Cu-In compound CuIn in P3m1, No. 156 by PBE -> electronic density of states near the Fermi level (within about 0.2 eV) 0.387 states/eV per atom, mean magnitude of the group velocity on the Fermi surface 8.776 10⁵ m/s
Zn4S3Se in Pm, No. 6, uniaxial [001] strain of +1.5%, laterally clamped by r²SCAN -> electron effective mass m* 0.18 m₀
Sc5InN6 in P2/m by PBEsol (remark: without LO-TO splitting) -> highest optical phonon frequency at Γ 636 cm-1
PbHg2STe2 in P3m1, No. 156 by LDA -> mean atomic volume 33.1 Å³ per atom
MoSe2, sheet by HSE03 -> computed lowest direct bandgap 1.744 eV
MgZnSc4O8 (magnesium zinc scandium oxide) in F-43m, No. 216 by rigid-ion Morse (force field) -> mean atomic volume 11.9 Å³ per atom
Rb2Ag4Mn2O5 in P21/c by PBE+U -> maximum site-projected spin moment 4.520 μB
B2 AuZn in Pm-3m by PBEsol -> mean atomic volume 15.3 Å³ per atom [expt.: volume = 16.23 Å³/atom (diffraction)]
CsSnI2Br in P4/mmm, No. 123, under biaxial strain of +2.4% in the (001) plane by revPBE (remark: doubtful) -> E(ε) − E(0) 6.125 meV per atom
ZrGeSi2O8 in P3m1, No. 156 by rigid-ion Morse (force field) -> mean atomic volume 21.5 Å³ per atom
Eu3ReC7 (europium rhenium carbide) in Cmcm, No. 63 by PBE+U -> lattice parameter along the a axis 3.840 Å, lattice parameter b 13.30 Å, length of lattice vector c 13.15 Å
γ-Ge3N4 in Fd-3m, No. 227, +1.5% biaxial strain parallel to (001), zero out-of-plane strain by PBEsol -> E(ε) − E(0) 7.226 meV per atom, average of the two in-plane principal stresses (tension taken as positive) 7.438 GPa